Calculated properties

Formula & Space group & System & Method & Remark & Result & measured \\
\hline
AgCuAl2Se4 & I-4 & at 4 GPa & PBE0-1/3 & - & atomic volume 21.9 Å^3/atom & - \\
Sc2InGaN4 & R3m & +0.8% uniaxial strain along [0001] & r2SCAN meta-GGA & - & strain energy per atom 0.807 meV atom⁻¹; longitudinal stress in uniaxial tension (+) or compression (−) 3.131 GPa & - \\
trigonal YSc2Al3N6 & P-3m1 & - & r²SCAN+rVV10 & - & ΔH_f -1.67 eV atom⁻¹ & - \\
orthorhombic LaMgZn2 & Amm2 & - & r²SCAN+SOC & - & ΔH_f -0.22 eV atom⁻¹ & - \\
orthorhombic CdZr3N & Pmmm & fixed MgZr3N cell & r2SCAN meta-GGA & - & total EPC strength λ 0.373; electron MFP at 300 K 4.676 nm & - \\
orthorhombic Cu2Si & Immm & - & r2SCAN meta-GGA & - & ΔH_f 0.04 eV atom⁻¹ & - \\
rhombohedral Bi3GaSe6 & R3m & - & HSE06+D3(BJ) & - & calculated direct gap E_g,dir 0.676 eV; hole effective mass (harmonic mean over directions) 0.255 mₑ & - \\
monoclinic YO2 & C2/m & - & HSE06+BSE & - & exciton binding energy (lowest direct state) 2.071 eV; lowest optically allowed excitonic transition energy 3.954 eV; BSE refractive index at 589 nm 2.096 & - \\
rhombohedral VPd3 & R-3m & - & SevenNet-0 (machine-learned potential) & - & atomic volume 14.9 Å^3/atom & VPd3 (I4/mmm): volume 14.34 Å³/atom (diffraction) \\
tetragonal Bi3S3O2 & I4/mmm & under biaxial strain of +0.8% in the (001) plane & r²SCAN+D3(BJ) & - & unit-cell parameter a 3.965 Å; c 42.17 Å; density 7.566 g/cm^3; average nearest-neighbor distance 2.407 Å; shortest Bi–X distance (X in the first shell) 2.343 Å; distance from Bi to its farthest first-shell neighbor 2.824 Å & unstrained Bi3S3O2 (I4/mmm): a = 3.967, c = 41.285 Å (diffraction) \\
orthorhombic Ca2Zn3 & Immm & - & r2SCAN meta-GGA & - & unit-cell parameter a 4.438 Å; lattice parameter b 5.319 Å; c 9.490 Å; density 4.096 g/cm^3; average nearest-neighbor distance 2.820 Å & - \\
ScInW2N6 & Pm & -2% biaxial strain in the (100) plane & HSE06 hybrid DFT & - & atomic volume 13.9 Å^3/atom & - \\
tetragonal InPtAl5 & P4/mmm & - & GGA-PBEsol & - & atomic volume 18.0 Å^3/atom & - \\
monoclinic Zr2NbVW2 & C2/m & - & BEEF-vdW & - & atomic volume 18.6 Å^3/atom & - \\
trigonal SrCaHg2Sn2 & P3m1 & - & r2SCAN meta-GGA & - & lowest ω_opt(Γ) (< 0 if imaginary) 51.02 cm^-1 & - \\
MoCo3 & Pmmn & - & GGA-PBEsol & - & lowest ω_opt(Γ) (< 0 if imaginary) 149.9 cm^-1 & - \\
hexagonal Ca2SrI6 & P-62m & - & WC & without LO-TO splitting & highest-frequency Γ mode without LO–TO splitting 147 cm^-1 & - \\
L21 TiNi2Sn & - & - & OFR2 & - & atomic volume 13.8 Å^3/atom & volume 14.11 Å³/atom (diffraction) \\
LuSc2InN4 & Pmmm & - & r2SCAN meta-GGA & without LO-TO splitting & highest-frequency Γ mode without LO–TO splitting 618 cm^-1 & - \\
orthorhombic KLiCu2Br4 & I222 & +0.5% strain applied along the [010] axis & HSE06 hybrid DFT & without LO-TO splitting & highest-frequency Γ mode without LO–TO splitting 300 cm^-1 & - \\
tetragonal Cs2HgSe2 & I4/mmm & - & GGA-PBEsol & without LO-TO splitting & highest-frequency Γ mode without LO–TO splitting 259 cm^-1 & - \\
monoclinic PbZrO3 & P2_1/m & at 8 GPa & r2SCAN meta-GGA & - & lowest ω_opt(Γ) (< 0 if imaginary) 56.70 cm^-1; mean high-frequency relative permittivity 5.953; static refractive index n(0) averaged over directions 2.440 & PbZrO3 (Pbam) at ambient pressure: electronic permittivity 4.8, refractive index 2.18 (at 589 nm, middle principal value) \\
monoclinic ScGe2SbSeS4 & Cm & - & GGA-PBEsol & doubtful & mean high-frequency relative permittivity 19.39; static refractive index n(0) averaged over directions 4.403 & - \\
tetragonal LiInSe2 & I-42d & fixed LiGaSe2 cell & GGA-PBEsol & - & calculated direct gap E_g,dir 1.723 eV & unstrained LiInSe2 (Pna21): band gap 2.83 eV (298 K) \\
GaBP2 & P-4m2 & - & EV93 & doubtful & mean high-frequency relative permittivity 9.918; static refractive index n(0) averaged over directions 3.149 & - \\
beta-Sn & - & -3% strain applied along the [110] axis & GGA-PBEsol & - & calculated band gap E_g 0.00 eV & unstrained Sn (I41/amd): band gap 0 eV (a metal, no gap) \\
monoclinic SrCu2In5 & C2/m & - & MACE-MPA-0 (machine-learned potential) & - & lowest ω_opt(Γ) (< 0 if imaginary) 46.80 cm^-1 & - \\
HfTa3C2As2 & P3m1 & - & GGA-PBEsol & - & N(E) within ~0.2 eV of E_F 0.238 states/eV per atom; G_H 141.5 GPa; modulus of elasticity (Hill average) 350.7 GPa; stiffness matrix element C11 368.9 GPa; stiffness matrix element C12 118.7 GPa; stiffness matrix element C13 164.8 GPa & - \\
rhombohedral AuSiAs & R3m & -1.5% strain applied along the [11-20] axis & r2SCAN meta-GGA & - & strain energy per atom 1.695 meV atom⁻¹; longitudinal stress in uniaxial tension (+) or compression (−) -1.625 GPa & - \\
Hf4Se4TeS3 & P3m1 & - & r²SCAN+D3(BJ) & - & density 6.862 g/cm^3; average nearest-neighbor distance 2.608 Å; unit-cell parameter a 7.458 Å; c 6.298 Å; average distance between Te and its 3 nearest neighbours 2.864 Å; average distance between S and its 3 nearest neighbours 2.545 Å & - \\
Zr2Ir3Cd2 & R-3m & - & PET-OMat-S (machine-learned potential) & without LO-TO splitting & highest-frequency Γ mode without LO–TO splitting 193 cm^-1 & - \\
Cu2CdGeS2Se2 & Fmm2 & -3.6% biaxial strain in the (001) plane, other dimensions held & r2SCAN meta-GGA & without LO-TO splitting & highest-frequency Γ mode without LO–TO splitting 381 cm^-1 & - \\